Calculated properties

DFT-r2SCAN gives V4GaGe in No. 123 an average volume per atom of 13.6 Å³ per atom.

DFT-PBEsol gives Zn2SSe in P-4m2 (at 1.5 GPa) an average volume per atom of 20.4 Å³ per atom.

DFT-PBEsol gives Ca8Pd3Au in No. 89 an average volume per atom of 26.9 Å³ per atom.

PET-OMAD-S (machine-learned potential) gives WC-type ZrS in No. 187 (-1% biaxial strain in the (10-10) plane) an average volume per atom of 17.0 Å³ per atom. As measured, unstrained ZrS (P4/nmm) has a volume of 19.88 Å³/atom (diffraction).

BEEF-vdW predicts that Tl2ZnSiTe4 in I-42m has an average volume per atom of 33.0 Å³ per atom.

DFT-PBEsol predicts that Ba3CaS4 in No. 65 has an average volume per atom of 29.4 Å³ per atom.

MACE-MPA-0 (machine-learned potential) gives Na3BiS4 in No. 217 an average volume per atom of 24.0 Å³ per atom.

SevenNet-0 (machine-learned potential) predicts that LaAl2Ge2 in No. 164 has an average volume per atom of 22.9 Å³ per atom. In the lab, LaAl2Ge2 (P-3m1) shows a volume of 22.43 Å³/atom (diffraction).